Calculated properties

* orthorhombic potassium manganese chloride [No. 62]: r²SCAN+U volume 25 Å³ per atom
* Na2Te2O5 [C2/c]: r²SCAN+rVV10 volume 15 Å³ per atom [experimental value: volume 15.02 Å³/atom (diffraction)]
* Th7Ru3 [P63mc]: r²SCAN volume 27 Å³ per atom
* YIrGe [Pnma]: r²SCAN volume 19 Å³ per atom
* orthorhombic CaAuSn [No. 62]: r²SCAN volume 24 Å³ per atom
* tetragonal MgMnF4 [No. 109]: r²SCAN volume 12 Å³ per atom
* scheelite-type zirconium silicate: HSE06 volume 10 Å³ per atom [experimental value: volume 9.81 Å³/atom (diffraction)]
* orthorhombic ZnMnGeO4 [No. 62]: r²SCAN+U volume 12 Å³ per atom